First-principles data

Ti2N2Se [Cmc21] by GGA-PBE (remark: doubtful: it includes the strain energy of another functional's geometry) => heat of formation -1.18 eV/atom
S7SeSn4 [P3m1, #156] by SevenNet-l3i5+D3(BJ) (machine-learned potential) => bulk elastic modulus 33 GPa
Cd2MgTe5Zn2 [R3m, #160] by MACE-MPA-0 (machine-learned potential) => VRH shear modulus G 14.37 GPa, VRH Young's modulus 38.23 GPa, stiffness matrix element C11 60.06 GPa, stiffness matrix element C12 27.74 GPa, stiffness matrix element C13 23.24 GPa, stiffness matrix element C33 69.68 GPa
Si2Sn [P-3m1, #164] by GFN1-xTB (tight binding) => volume 24.9 Å^3/atom
C5Si4Ta [P3m1, #156], -1.5% biaxial strain parallel to (0001) by GFN1-xTB (tight binding) => DOS within ~0.2 eV of E_F 0.362 states/eV per atom, strain energy per atom 7.101 meV per atom, mean in-plane stress σ_∥ (positive = tensile) -6.394 GPa
MnP2V [P-3m1, #164] by GGA-PBEsol => volumetric mass density 5.612 g/cm^3, average nearest-neighbor distance ⟨d_NN⟩ 2.307 Å, lattice constant a 3.118 Å, c-axis lattice parameter 5.897 Å, average distance from the P site to its 6 nearest neighbors 2.328 Å
zinc-blende CdTe [F-43m], +1% uniaxial strain along [001], other dimensions held by r2SCAN meta-GGA (remark: without LO-TO splitting) => ω_max(Γ) 135 cm^-1; vs experiment: unstrained CdTe (F-43m): highest zone-centre phonon 141 cm⁻¹ (Raman scattering)
O4Pb3Zn [P4mm, #99], +0.5% axial strain in the [100] direction by r²SCAN+rVV10 => electron band mass 0.46 m_e